DFT results

HSE06+D3(BJ) gives CS2 (space group R-3c) (at 2 GPa) a volume of 22 A^3/atom. Experimentally, Cu2ZnSnSe4 (I-42m) has a volume of 22.93 Å³/atom (diffraction). r2SCAN predicts that Cu₂ZnSnSe₄ (space group I-42m, tetragonal) has a volume of 23 A^3/atom. As measured, Al (Fm-3m) has a volume of 16.60 Å³/atom (diffraction). r2SCAN predicts that hcp Al (space group P6₃/mmc, hexagonal) has a volume of 16 A^3/atom. vdW-DF3-opt1 predicts that ZnGaNO (space group Pmc21) has a volume of 12 A^3/atom. PBEsol gives Ti₂GaSb₃ (space group P-4m2, tetragonal) a volume of 20 A^3/atom. HISS gives In₄GaAs₂Bi₃ (space group R3m, rhombohedral) a volume of 32 A^3/atom. PBEsol predicts that W5Al (space group P4/mmm) has a volume of 16 A^3/atom. TM gives Pd2Tl3 (space group P-3m1) a volume of 22 A^3/atom. PBEsol gives MgMoSe₄ (space group P2/c, monoclinic) a volume of 23 A^3/atom. r2SCAN predicts that ZrAgGa₂ (space group P4/mmm, tetragonal) has a volume of 18 A^3/atom. PBEsol gives Pb₂Hg₄Se₃S₃ (space group P1, triclinic) a volume of 29 A^3/atom. PBEsol gives Hf2MoIn (space group P4/mmm) (at 6 GPa) a volume of 19 A^3/atom. vdW-DF2 predicts that SrWS₄ (space group I4₁/a, tetragonal) has a volume of 28 A^3/atom. In experiments on Zr3O (R-3c), the volume is 17.83 Å³/atom (diffraction). HSE06 predicts that Zr₃O (space group R-3c, rhombohedral) has a volume of 18 A^3/atom. PET-OMat-S (machine-learned potential) predicts that HgZn₃SeTe₂S (space group Pm, monoclinic) has a volume of 27 A^3/atom. MACE-MPA-0 (machine-learned potential) predicts that PtAu (space group Pmmn, orthorhombic) has a volume of 17 A^3/atom.